hexagonal BaCdSe2 (P63/mmc) | PBEsol | calculated smallest direct gap 1.023 eV
rhombohedral In2B3P4As (R3m) | r2SCAN | density of states within about 0.2 eV of the Fermi level 0.081 states/eV per atom
Fe4BiAs (Imma) | optB88-vdW | net magnetic moment 1.63 μB/atom
rhombohedral IrPt3Rh4 (R-3m), pressure: 4.5 GPa | PET-OMat-S (machine-learned potential) | lowest optical phonon at the zone centre (negative if imaginary) 101.0 cm⁻¹
tetragonal Zn2SnS4 (I-42m) | SG4 | hole mass (harmonic mean over directions) 0.525 m_e
MgLa2YN (P4/mmm) | SevenNet-l3i5 (machine-learned potential) | elastic constant C44 23.68 GPa | Poisson's ratio (Hill average) 0.332 | longitudinal speed of sound in a polycrystal 3.814 km/s | transverse speed of sound in a polycrystal 1.915 km/s | elastic Debye temperature 216.6 K
trigonal CsHgInI6 (P312) | PBEsol | mean electron effective mass 0.45 m_e
monoclinic Cu2ZnSiO4 (C2/m) | LDA | volume 10.1 Å³/atom
tetragonal SrMgGa2Al (I-4m2) | PBEsol | elastic constant C33 107.9 GPa | elastic constant C44 50.68 GPa | Drude plasma energy (mean over directions) 4.376 eV | Drude plasma energy (in the basal plane) 4.825 eV | Drude plasma energy (along c) 3.298 eV | resistivity times mean free path, ρλ (mean over directions) 20.36 10⁻¹⁶ Ω m²
orthorhombic SrCa2Ga4 (Immm) | r2SCAN | density of states within about 0.2 eV of the Fermi level 0.540 states/eV per atom
tetragonal WCo2Cu (I4/mmm), constrained to the WRh2Cu lattice | PBEsol | net magnetic moment 0.00 μB/atom
rhombohedral CsScS2 (R-3m) | GW (G0W0 from r2SCAN) | calculated smallest direct gap 4.128 eV
tetragonal La2NbAsO8 (I-4m2), under biaxial strain of +2% in the (100) plane | PBEsol | calculated smallest direct gap 4.152 eV
rhombohedral HfTaC2 (R-3m) | r2SCAN | lattice constant a 3.208 Å | lattice constant c 15.78 Å | density 13.58 g/cm³ | mean distance to the nearest neighbour 2.258 Å; vs experiment: Ta0.5Hf0.5C (alloy, rock salt, Fm-3m): density 13.6 g/cm³ (X-ray diffraction)
SiGe9 (I-4m2) | PBEsol | formation energy 0.01 eV/atom
rhombohedral In5P2As2Sb (R3m) | PBEsol | formation energy -0.14 eV/atom
Nb4Li3 (P6/mmm) | MS-PBEl (remark: doubtful) | density of states within about 0.2 eV of the Fermi level 1.036 states/eV per atom
monoclinic SrGaTaS5 (C2/c) | PBEsol | formation energy -1.14 eV/atom
tetragonal ZrSnO4 (I41/amd) | HSE06+BSE | refractive index at 589 nm with excitons 2.184
triclinic Au2P2SeS3 (P1) | rev-vdW-DF2 (remark: doubtful: it includes the strain energy of another functional's geometry) | energy of mixing from AuPS2 and AuPSe2 in the Cm structure 10.48 meV/atom
monoclinic La2Ga2Te3Se (Pm) | HSE06 | volume 28.0 Å³/atom
trigonal Al6AsSb5 (P3m1) | PET-OMAD-S (machine-learned potential) | lowest optical phonon at the zone centre (negative if imaginary) 34.61 cm⁻¹ | mean lattice thermal conductivity at 300 K 24.95 W/(m K) | lattice thermal conductivity across the c axis at 300 K 26.69 W/(m K) | lattice thermal conductivity along the c axis at 300 K 21.47 W/(m K) | mean lattice thermal conductivity at 300 K with a single isotope of each element 25.31 W/(m K)
orthorhombic K2Li2TiSe4 (C222), shear strain of +1.5% between the [100] and [001] directions | PBEsol | static dielectric constant 11.5
triclinic K6B2Sb2AsP (P1) | PBEsol (remark: doubtful) | mean electron effective mass 0.77 m_e
monoclinic LuSnO2 (C2/m) | SevenNet-l3i5 (machine-learned potential) | volume 16.5 Å³/atom
rhombohedral InGaN2 (R3m) | r2SCAN-L | calculated smallest direct gap 0.179 eV; vs experiment: In0.5Ga0.5N (alloy, wurtzite, P63mc): band gap 1.75 eV (film, 295 K, optical absorption)
tetragonal CaNi2P2 (I4/mmm) | HSE06 | formation energy -0.90 eV/atom
cubic ZrTaMo2 (Fm-3m), constrained to the ZrTaNb2 lattice | r2SCAN | calculated band gap 0.00 eV
orthorhombic Cs4Au2SbP (Amm2) | r2SCAN50 | calculated smallest direct gap 3.624 eV
hexagonal Ta3Co2In3 (P-62m) | r2SCAN | volume 17.1 Å³/atom
tetragonal BaO2 (I4/mmm), -1% [100] uniaxial strain | PET-MAD-S 1.6 (machine-learned potential) | energy relative to the unstrained cell 0.556 meV/atom | uniaxial stress, positive in tension -1.029 GPa
CaCo3SnGe (P-6m2), on the lattice of CaRh3SnGe | HSE06 | calculated band gap 0.00 eV